## chalcopyrite Ga₂PAs [I4̄2d]
PBEsol results
lattice constant a: 5.547 Å
lattice constant c: 11.08 Å
density: 4.778 g/cm³
mean distance to the nearest neighbour: 2.381 Å

## Al₂GaN₃ [I4/mmm]
PBEsol results
bulk modulus: 253 GPa

## B2 ZrRu [Pm-3m]
PBEsol results
remark: without LO-TO splitting
highest zone-center phonon frequency: 191 cm-1

## omega-phase titanium, at 4 GPa
PBEsol results
lowest optical phonon at the zone centre (negative if imaginary): 141.1 cm⁻¹
resistivity from phonons at 300 K (in the basal plane): 46.37 μΩ cm
resistivity from phonons at 300 K (along c): 45.64 μΩ cm
electron-phonon coupling constant λ: 0.483
electrons' mean free path at 300 K: 3.256 nm
experiment: Ti (P63/mmc) at ambient pressure: electron–phonon coupling constant = 0.38 (empirical, from tunnelling, Tc and specific heat); Ti (hexagonal, P63/mmc) at ambient pressure: resistivity = 45.4 μΩ cm (single crystal, in the basal plane, 298 K), resistivity = 48 μΩ cm (single crystal, along c, 298 K)

## HfPd2Ga [Fm-3m], on the lattice of HfPd2Al
PBEsol results
calculated band gap: 0.0 eV

## SrAg₅ [P6/mmm]
r2SCAN results
volume: 22 Å³/atom
experiment: volume = 21.47 Å³/atom (diffraction)

## TaVN₂ [P6̄m2]
r2SCAN results
remark: doubtful
density of states within about 0.2 eV of the Fermi level: 0.062 states/eV per atom

## molybdenum (Mo) [Im3̄m], +4.5% shear strain between [001] and [110]
spline MEAM (force field) results
energy relative to the unstrained cell: 9.793 meV/atom
shear stress: 4.441 GPa